Simulation summary

## orthorhombic C2 Ge2 Si3 Sn1 (space group Fmm2)
GFN1-xTB (tight binding) results
remark: doubtful: it relaxed to a cell whose proportions differ from the given one's by over 8%
D(E) averaged from about 0.4 eV below to about 0.4 eV above EF: 0.164 states/eV per atom

## melilite-type distrontium zinc disilicate
r²SCAN+rVV10 results
theoretical widest gap in the density of states around EF: 4.495 eV
theoretical ε(lowest unoccupied) − ε(highest occupied): 4.495 eV

## monoclinic Mo1 Se2 Te2 W1 (space group C2/m)
SevenNet-l3i5+D3(BJ) (machine-learned potential) results
softest optical mode frequency at q = 0 (negative if unstable): 13.62 1/cm

## tetragonal Co2 N2 Sr1 (space group I4/mcm)
hybrid DFT (HSE06) results
remark: doubtful: it includes the strain energy of another functional's geometry
enthalpy of formation: 0.00 eV per atom

## tetragonal Ir2 Ti2 Y1 (space group I4/mmm), (100) slab, 6.3 Å thin film
hybrid DFT (HSE06) results
D(E) averaged from about 0.2 eV below to about 0.2 eV above EF: 0.739 states/eV per atom

## zincblende magnesium selenide, Bi_Se, 1 out of 27
WC results
theoretical widest gap in the density of states around EF: 1.337 eV
theoretical ε(lowest unoccupied) − ε(highest occupied): 0.000 eV
lab value: undoped MgSe (zinc blende, F-43m): band gap = 4.05 eV (300 K)

## monoclinic Pd2 S4 Sr1 (space group P21/m), neutral V_Sr, 28 atoms/cell
DFT (LDA) results
theoretical widest gap in the density of states around EF: 0.644 eV
theoretical ε(lowest unoccupied) − ε(highest occupied): 0.000 eV

## SnTiO3 (space group P-1), Pb substituting for Sn, 1 in 6
hybrid DFT (HSE06) results
lattice parameter along the a axis: 3.692 Å
b-axis length: 6.395 Å
c-axis lattice parameter: 6.802 Å
average bond length at the dopant site (3 nearest neighbors): 2.338 Å
relative change in mean atomic volume: 0.209 %

## YVO4 (space group I41/amd), Sc substituting for Y, 1 in 6
HISS results
theoretical widest gap in the density of states around EF: 5.240 eV
theoretical ε(lowest unoccupied) − ε(highest occupied): 5.240 eV
lab value: undoped YVO4 (zircon, I41/amd): band gap = 3.8 eV (single crystal, optical absorption and reflectance)

## Hf1 S1 Se3 Sn1, neutral V_Se (site 2 of 3) in a sheet, 24 atoms/cell
DFT (PBEsol) results
conduction band minimum below the vacuum level: 5.17 eV

## SiSn (space group P63mc), (11-20) surface, 4.2 Å film, hydrogen-capped
DFT (LDA) results
conduction band minimum below the vacuum level: 2.76 eV

## rocksalt plutonium selenide, W_Pu, 1 out of 16
vdW-DF2 results
remark: doubtful: it includes the strain energy of another functional's geometry
substitution energy: 5.18 eV

## tetragonal Cu4 Ga3 Sn1 Sr2 (space group P-4m2)
SOGGA results
D(E) averaged from about 0.4 eV below to about 0.4 eV above EF: 0.453 states/eV per atom

## CdP2 (space group Pna21), Ti substituting for Cd, 1 in 8
DFT (r2SCAN) results
substitution energy: 0.03 eV

## monoclinic C6 Hf1 Nb2 Ti3 (space group C2/m), Si_C (site 2 of 2), 1 out of 18
hybrid DFT (HSE06) results
D(E) averaged from about 0.4 eV below to about 0.4 eV above EF: 0.230 states/eV per atom

## TiW5PtAl (space group Pmm2)
rev-vdW-DF2 results
remark: doubtful: it includes the strain energy of another functional's geometry
enthalpy of formation: -0.12 eV per atom